Simulation summary

With r²SCAN, we obtain for Ti$_{5}$WNi$_{4}$ [P4/mmm] an average DOS within approximately ±0.2 eV of the Fermi level of 1.153 states/eV per atom.
With r²SCAN, we obtain for MgZnSi [P6$_{3}$/mmc] an average DOS within approximately ±0.2 eV of the Fermi level of 0.124 states/eV per atom.
With PBEsol, we obtain for HfTa [Pm-3m] (-2.25% equibiaxial strain in (001), other strain components zero) an average DOS within approximately ±0.2 eV of the Fermi level of 1.709 states/eV per atom, a mean magnitude of the group velocity on the Fermi surface of 4.623 10⁵ m/s, an E(ε) − E(0) of 18.93 meV atom⁻¹ and an average in-plane normal stress (+ tensile, − compressive) of -7.653 GPa.
Calculations on alpha-molybdenum diboride with MS-PBEl yield an average DOS within approximately ±0.2 eV of the Fermi level of 0.490 states/eV per atom and a mean magnitude of the group velocity on the Fermi surface of 6.507 10⁵ m/s.
Calculations on Sc$_{5}$Pt$_{4}$Li [P4/mmm] with LDA (VWN) yield an average DOS within approximately ±0.2 eV of the Fermi level of 0.738 states/eV per atom.
With PBEsol, we obtain for L12 FePd3 [Pm-3m] an average DOS within approximately ±0.2 eV of the Fermi level of 0.888 states/eV per atom, a spin polarisation near the Fermi level of -51.55 % and a maximum site-projected spin moment of 3.324 μB. In experiments on it, the ordered moment is 2.73 μB (ordered AuCu3 type, for Fe).
Calculations on LaPd [Cmcm] with PBEsol yield an average DOS within approximately ±0.2 eV of the Fermi level of 0.743 states/eV per atom and a mean magnitude of the group velocity on the Fermi surface of 4.774 10⁵ m/s.
Calculations on ScPtNS [P4/mmm] with mBEEF yield an average DOS within approximately ±0.2 eV of the Fermi level of 0.220 states/eV per atom and a mean magnitude of the group velocity on the Fermi surface of 10.72 10⁵ m/s.
Calculations on TiCoAl [P-62m] with LDA yield an average DOS within approximately ±0.2 eV of the Fermi level of 0.556 states/eV per atom, a spin polarisation near the Fermi level of 9.71 % and a maximum site-projected spin moment of 0.206 μB.
With HSE06, we obtain for Mg$_{3}$Ag$_{4}$Al [I4/mmm] an average DOS within approximately ±0.2 eV of the Fermi level of 0.200 states/eV per atom.
Calculations on AlB2-type niobium diboride [P6/mmm] with mBEEF yield an average DOS within approximately ±0.2 eV of the Fermi level of 0.340 states/eV per atom and a mean magnitude of the group velocity on the Fermi surface of 8.427 10⁵ m/s.
Calculations on bcc aluminium (pressure: 2.5 GPa) with r²SCAN yield an average DOS within approximately ±0.2 eV of the Fermi level of 0.377 states/eV per atom and a mean magnitude of the group velocity on the Fermi surface of 16.60 10⁵ m/s.
Calculations on eta-AuSn4 [Ccce] with mBEEF yield an average DOS within approximately ±0.2 eV of the Fermi level of 0.420 states/eV per atom.
With M11-L, we obtain for VCu [P4/mmm] (lattice parameters set to VRh values) an average DOS within approximately ±0.2 eV of the Fermi level of 1.330 states/eV per atom and a mean magnitude of the group velocity on the Fermi surface of 2.728 10⁵ m/s.
With HSE06, we obtain for La$_{2}$GaAl$_{2}$Sb [P-6m2] an average DOS within approximately ±0.2 eV of the Fermi level of 0.179 states/eV per atom.
Calculations on SrMg$_{2}$Cd$_{2}$ [I4/mmm] with r²SCAN yield an average DOS within approximately ±0.2 eV of the Fermi level of 0.555 states/eV per atom, a C$_{11}$ of 28.55 GPa, a C$_{12}$ of 40.79 GPa, a C$_{13}$ of 34.20 GPa, a C$_{33}$ of 52.77 GPa and a C$_{44}$ of 20.70 GPa.